Simulation summary

ScLuIn2O6 [P-3m1]
functional: AM05
remark: doubtful: it includes the strain energy of another functional's geometry
E_f: -2.44 eV/atom

RbAu4Tl6 [#187]
functional: PET-OMat-S (machine-learned potential)
remark: without LO-TO splitting
highest-frequency Γ mode without LO–TO splitting: 88 1/cm

YPt2InP [#129]
functional: LDA
electronic DOS in a window of about ±0.2 eV centered on the Fermi energy: 0.653 states/eV per atom

Zn2AgAl [#216], at the lattice parameters of Li2AgAl
functional: PBE
mean nearest-neighbor separation: 2.730 angstrom
Zn-site bond length averaged over the 8 nearest neighbours: 2.730 angstrom

NbN [P63mc]
functional: PBE
remark: doubtful: it includes the strain energy of another functional's geometry
E_f: -0.95 eV/atom
experimental value: NbN (phase not stated): formation enthalpy = -56.2 kcal/mol (298 K)

Mg2Dy3CrS8 [#166]
functional: PBE
E_f: -1.88 eV/atom

TiSi [#65], +2% uniaxial strain parallel to [001]
functional: PET-OMAD-S (machine-learned potential)
cell volume per atom: 14.2 A^3/atom

YBiCr2O6 [#146], ε_biax = +1.2% in the (0001) plane
functional: PBE
net magnetic moment μ: 0.60 μ_B/atom

rhombohedral Sb [R-3m]
functional: PBE
cell volume per atom: 32.5 A^3/atom
experimental value: volume = 29.96 Å³/atom (4 K, diffraction)

ordered Mg0.75Zn0.25O [#123], -4.5% uniaxial strain parallel to [001]
functional: LDA
strain energy Es: 18.63 meV/atom
axial stress under uniaxial loading (tensile positive): -15.19 GPa

YAgGe [P-62m]
functional: PBEsol
cell volume per atom: 19.9 A^3/atom

ordered Hf0.25Zr0.75O2 [#21]
functional: PBE
remark: doubtful
mh* (harmonic average over directions): 1.193 m_e